HSE predicts that SnSr₃Te₄ (R3̄m, no. 166) has an atomic volume of 36 Å3/atom.
r²SCAN predicts that Sn₁₂GdSr₂RbO₁₆ (P1, no. 1) has an atomic volume of 19 Å3/atom.
r2SCANh predicts that delafossite CuAlO2 (R-3m) has an atomic volume of 10 Å3/atom. Experiment gives it a volume of 10.04 Å³/atom (diffraction).
r²SCAN gives Sc₅As₄Se (R3m, no. 160) an atomic volume of 21 Å3/atom.